DFT (PBEsol) run on TiGeSi (C2/c), (001) surface, 8.6 Å film finished: mean nearest-neighbour (NN) spacing = 2.526 Å, slab thickness d between the centres of the outermost atoms = 6.822 Å, shortest interatomic distance = 2.440 Å
DFT-LDA run on GaAlO3 (Cm), neutral Ga vacancy (6-fold site), 30-atom cell finished: total magnetic moment per cell = 3 μ_B, largest atomic spin magnetic moment = 0.291 μ_B
LAK run on ThCr2Si2-type BaRh2As2 finished: density of electronic states g(E) within roughly 0.4 eV on either side of the Fermi level = 0.657 states/eV per atom
DFT-LDA run on MgCu2-type ZrZn2 (remark: doubtful) finished: density of electronic states g(E) within roughly 0.4 eV on either side of the Fermi level = 0.973 states/eV per atom
DFT-LDA run on galena (lead sulfide) (Fm-3m, no. 225), (001) surface plane, 14.8 Å thick finished: conduction band minimum below the vacuum level = 3.90 eV [experiment: PbS (Fm-3m): electron affinity = 4.6 eV (300 K)]
r2SCAN meta-GGA run on HfVO4, (010) slab, approximately 13 Å in thickness, {110}-oriented in the parent tetragonal frame, sulfur in place of the outermost oxygen finished: computed VBM–CBM gap = 0.00 eV
DFT (PBE) run on CdZnSe2 (Cm, no. 8) finished: computed VBM–CBM gap = 0.91 eV [experiment: CdZnSe2 (alloy, F-43m): band gap = 2.1 eV (experimental value quoted from Adachi's 2009 compilation)]
r2SCAN meta-GGA run on SrCaHfGeO6 (F-43m, no. 216) (remark: doubtful: it includes the strain energy of another functional's geometry) finished: mixing energy relative to Sr2HfGeO6 and Ca2HfGeO6 in the Fm-3m structure = 2.369 meV atom⁻¹
optB86b-vdW run on α-germanium monosulfide (remark: doubtful: it includes the strain energy of another functional's geometry) finished: E_form = -0.43 eV atom⁻¹ [experiment: formation enthalpy = -69 kJ/mol, or -0.358 eV/atom (298 K)]
DFT (PBE) run on Sr2RuNbO6 (I4/m), neutral Nb-on-Sr antisite, 30-atom cell, from the pure elements (remark: doubtful: it includes the strain energy of another functional's geometry) finished: formation energy = 3.60 eV
DFT (PBE) run on LaCu2InO4 (C2/m, no. 12) finished: E_form = -1.66 eV atom⁻¹
PET-MAD-S 1.6 (machine-learned potential) run on TaMo3N4 (P-6m2, no. 187), Ti_Ta, 1/4 substitution finished: energy of substitution = -1.47 eV
optB86b-vdW run on BiSbSeTe2 (R3m), neutral Te interstitial, 35-atom cell, from the pure elements (remark: doubtful: it includes the strain energy of another functional's geometry) finished: formation energy = 2.49 eV
AM05 run on Ca3Ag2AuPSb2 (Pm) (remark: doubtful: it includes the strain energy of another functional's geometry) finished: mixing energy relative to Ca3Ag3PSb2 and Ca3Au3PSb2 in the P-6 structure = 0.244 meV atom⁻¹
PET-MAD-S 1.6 (machine-learned potential) run on Ga2NAs (P-4m2, no. 115), V_As⁰, 32-atom supercell, elemental reference states finished: formation energy = -0.11 eV
r2SCAN+rVV10 run on HfTi2Nb2C2N3 (Imm2, no. 44) (remark: doubtful: it includes the strain energy of another functional's geometry) finished: E_form = -1.36 eV atom⁻¹
r2SCAN meta-GGA run on Nb4W2Ta3Mo (Amm2, no. 38) finished: density of electronic states g(E) within roughly 0.4 eV on either side of the Fermi level = 0.903 states/eV per atom, mixing energy relative to Nb2WMo2 and Nb2WTa2 in the Fmm2 structure = -24.31 meV atom⁻¹
optB88-vdW run on Hf3Si3P8 (Imm2, no. 44), Zr_Hf (site 1 of 2), 1/6 substitution (remark: doubtful: it includes the strain energy of another functional's geometry) finished: energy of substitution = 0.09 eV
r2SCAN meta-GGA run on CoNi3Si4 (Pm, no. 6) finished: density of electronic states g(E) within roughly 0.4 eV on either side of the Fermi level = 0.264 states/eV per atom
rev-vdW-DF2 run on WMoSe4 (P-6m2), neutral H interstitial, 24-atom cell finished: computed largest gap near E_F = 0.642 eV, computed ε(lowest unoccupied) − ε(highest occupied) = 0.000 eV [experiment: Mo0.5W0.5Se2 (monolayer, P63/mmc): optical gap = 1.57 eV (monolayer, 300 K, photoluminescence)]
HSE06@PBE run on KF (Fm-3m) finished: computed VBM–CBM gap = 8.44 eV [experiment: band gap = 10.9 eV (rocksalt, 80 K, direct, Γ15(3/2)-Γ1 interband threshold, optical absorption)]
DFT-LDA run on InAlPAs (P3m1, no. 156) finished: cell volume per atom = 23.6 Å³/atom
WC run on Mg4STe3 (P3m1, no. 156), Bi_Te (site 2 of 3), 1/12 substitution (remark: doubtful: the moment doesn't fit the electron count, so bands are partly filled on this k-mesh) finished: total magnetic moment per cell = 0.672 μ_B, largest atomic spin magnetic moment = 0.158 μ_B
DFT (PBEsol) run on CuAu-ordered GaAlN2 (P-4m2, no. 115), V_N⁰, simulation box of 32 atoms finished: mean outward NN displacement Δr around the defect = -0.046 Å, maximum change in position of a host atom = 0.103 Å